Computed values

When Ag2Te in Cmc21 is calculated with the learned potential PET-MAD, at its own relaxed structure and not DFT's, the equilibrium volume predicted by a machine-learned interatomic potential is 23.72 A^3/atom, the formation energy ΔE_f with structures relaxed and evaluated by a machine-learned interatomic potential is -0.055 eV per atom and the energy relative to competing phases from a machine-learning potential at its own optimized geometries is 42 meV per atom. In the lab, Ag2Te (P21/c) shows a volume of 22.61 Å³/atom (diffraction). In the lab, Ag2Te (monoclinic, P21/c) shows a formation enthalpy of -0.124 eV/atom (298 K).